DFT-r2SCAN gives RbGdZnO3 (Cmcm) a volume of 17 Å3/atom.

r²SCAN+U predicts that CuMg7O8 (P4/mmm) has a volume of 9 Å3/atom.

r²SCAN+rVV10 gives Sn2SiSe6 (C2/c) a volume of 29 Å3/atom.

rev-vdW-DF2 predicts that SrSbO2Cl (Cmcm) has a volume of 19 Å3/atom.

DFT-r2SCAN gives MnFe14Ga (Cmmm) a volume of 12 Å3/atom.

DFT-r2SCAN predicts that Ti2NbCo3 (Imma) has a volume of 14 Å3/atom.

r²SCAN+rVV10 gives Y5Co5Ga (Cmcm) a volume of 20 Å3/atom. In experiments on Y5Co5Ga (Cmcm), the volume is 19.80 Å³/atom (diffraction).

DFT-r2SCAN gives TiW2 (Fmmm) a volume of 16 Å3/atom.

DFT-r2SCAN predicts that α'-Sr2SiO4 (Pnma) has a volume of 14 Å3/atom.

DFT-r2SCAN predicts that double perovskite Sr2ZnIrO6 (P2_1/c) has a volume of 12 Å3/atom.

DFT-r2SCAN predicts that Sc4C3 (I-43d) has a volume of 13 Å3/atom.

DFT-r2SCAN predicts that Sc5SbSe4 (R-3m) has a volume of 21 Å3/atom.

DFT-r2SCAN predicts that Sc3HfN4 (Pm-3m) has a volume of 11 Å3/atom.

HSE06+D3 predicts that 1T-hafnium disulfide has a volume of 21 Å3/atom.

DFT-r2SCAN gives Gd3AsO7 (Pnma) a volume of 13 Å3/atom.

r²SCAN+rVV10 gives Li2CuSn2 (I4_1/amd) a volume of 19 Å3/atom.

DFT-r2SCAN predicts that CaCoC (P2_1/c) has a volume of 14 Å3/atom.

r²SCAN+rVV10 gives Ag3TiTe4 (Cmmm) a volume of 25 Å3/atom.

r²SCAN+U gives MnZrO3 (R-3) a volume of 12 Å3/atom.

DFT-r2SCAN predicts that Mn5Ga3 (Cmmm) has a volume of 14 Å3/atom.

r²SCAN+rVV10 gives Th5Ge4Te (Immm) a volume of 29 Å3/atom.

DFT-r2SCAN predicts that zircon scandium vanadate has a volume of 12 Å3/atom. Experiment gives it a volume of 11.79 Å³/atom (296 K, diffraction).

DFT-r2SCAN predicts that Sc4GeTe3 (I4/mmm) has a volume of 25 Å3/atom.

DFT-r2SCAN predicts that CaHfGeO5 (C2/c) has a volume of 13 Å3/atom.